Simulation summary

Within r2SCAN meta-GGA, NdPtSb in P63mc (remark: 4f levels left out) is found to have a calculated band gap of 0.0 eV.

Within HSE06 hybrid DFT, In2B3N3Se3 in P2 is found to have a calculated band gap of 2.2 eV.

Ge2NbF9 in P-3c1 was studied in HSE06 hybrid DFT, where its calculated band gap equals 4.4 eV.

Within HSE06 hybrid DFT, CuTiVS4 in Pmma is found to have a calculated band gap of 0.3 eV.

TlSbO4 in P2_1/c was studied in an optimally tuned hybrid with spin-orbit coupling, where its calculated band gap equals 1.6 eV.

Within r2SCAN meta-GGA, VWNi2B2 in Pmn2_1 is found to have a calculated band gap of 0.0 eV.

Ag2AuSc3O6 in P-3m1 was studied in r2SCAN meta-GGA, where its calculated band gap equals 1.7 eV.

Within r2SCAN+rVV10, TlSi9 in R-3m (spin polarization neglected) is found to have a calculated band gap of 0.0 eV.

Within G0W0 with spin-orbit coupling, BiO2 (bismuth dioxide) in P2_1 is found to have a calculated band gap of 1.9 eV. In experiments on BiO2 (monoclinic, C2/c), the optical gap is 2.0 eV (powder, UV-Vis diffuse reflectance).

Within HSEsol, SrSnTe2 in Fd-3m is found to have a calculated band gap of 2.0 eV.

alpha′-Ag3In in Pm-3m was studied in r2SCAN meta-GGA, where its calculated band gap equals 0.0 eV.

La4Ti3O12 in P-3 was studied in HSE06 hybrid DFT, where its calculated band gap equals 4.5 eV. In the lab, La4Ti3O12 (R-3) shows a band gap of 3.9 eV (powder, diffuse reflectance).

zincblende magnesium sulfide was studied in HSE06 hybrid DFT, where its calculated band gap equals 4.6 eV.

CuPt-ordered GaAs0.5P0.5 in R3m was studied in HSE06 hybrid DFT, where its calculated band gap equals 1.9 eV. Measurements on GaAs0.5P0.5 (alloy, F-43m) find a band gap of 2.0 eV (300 K).

Within HSE06 hybrid DFT, Li11GaMo6O24 in P1 is found to have a calculated band gap of 3.5 eV.

CsNa2Ba2H5I2 in I4/mmm was studied in HSE06 hybrid DFT, where its calculated band gap equals 4.1 eV.